DFT results

As measured, LuRhO3 (perovskite, Pnma) has a band gap of 2.2 eV (approximate).
Q: What does DFT-HSE06 give for LuRhO3 (R3c)?
A: The calculated smallest direct gap is 2.89 eV.

Experimentally, BiVO4 (pucherite, Pbcn) has a density of 6.57 g/cm³.
Q: What does DFT-HSE06 give for tetragonal scheelite BiVO4 (I41/a)?
A: The calculated smallest direct gap is 3.49 eV, the crystal density is 7.09 g/cm³ and the signed distance to the hull of all other phases (positive above) is 25 meV/atom.

In the lab, YZnAsO (P4/nmm) shows a band gap of 1.9 eV (optical).
Task: estimate the DFT-HSE06 result for YZnAsO (R-3m).
Answer: calculated smallest direct gap 1.59 eV and calculated band gap including spin-orbit coupling 1.41 eV

Task: estimate the HSEsol result for Be2GeSi7O18 (P1).
Answer: calculated smallest direct gap 7.21 eV, crystal density 2.88 g/cm³ and signed distance to the hull of all other phases (positive above) 38 meV/atom

Task: estimate the DFT-HSE06 result for GaTi2VO8 (Cmce).
Answer: calculated smallest direct gap 2.47 eV and calculated band gap including spin-orbit coupling 2.43 eV

Task: estimate the DFT-HSE06 result for CaSiAs2 (I-42d).
Answer: calculated smallest direct gap 2.08 eV and calculated band gap including spin-orbit coupling 1.52 eV

Experimentally, Y2O3 (Ia-3) has a band gap of 5.6 eV (approximate) and a band gap of 5.6 eV (approximate value).
Task: estimate the DFT-HSE06 result for cubic yttrium oxide.
Answer: calculated smallest direct gap 5.68 eV and calculated band gap including spin-orbit coupling 5.65 eV

Q: What does HSEsol give for Ge2TeSe (R3m)?
A: The calculated smallest direct gap is 0.79 eV, the calculated band gap including spin-orbit coupling is 0.55 eV, the crystal density is 5.99 g/cm³ and the signed distance to the hull of all other phases (positive above) is 42 meV/atom.

Q: What does DFT-HSE06 give for KBaHgSeSF (Pmmn)?
A: The calculated smallest direct gap is 1.75 eV.

Q: What does DFT-HSE06 give for Cr2SnF8 (P2/c)?
A: The calculated smallest direct gap is 4.29 eV.

Task: estimate the DFT-HSE06 result for SrBe2N2 (P4/mbm).
Answer: calculated smallest direct gap 1.92 eV and calculated band gap including spin-orbit coupling 1.92 eV

Q: What does r2SCAN+rVV10 give for MgHgSi2P4 (I-4)?
A: The calculated smallest direct gap is 1.79 eV.

Q: What does DFT-r2SCAN give for In2GaN3 (P6_1)?
A: The calculated smallest direct gap is 0.64 eV.

Q: What does DFT-HSE06 give for GeB4O7 (P-1)?
A: The calculated smallest direct gap is 4.87 eV.

In experiments on MgSnN2 (alloy, Fm-3m), the band gap is 2.3 eV.
Q: What does DFT-HSE06 give for MgSnN2 (Pna21)?
A: The calculated smallest direct gap is 2.27 eV and the calculated band gap including spin-orbit coupling is 2.27 eV.

Q: What does DFT-HSE06 give for CsSc3Ta2W2O16 (P2/c)?
A: The calculated smallest direct gap is 4.97 eV, the calculated band gap including spin-orbit coupling is 4.93 eV, the crystal density is 6.71 g/cm³ and the signed distance to the hull of all other phases (positive above) is 41 meV/atom.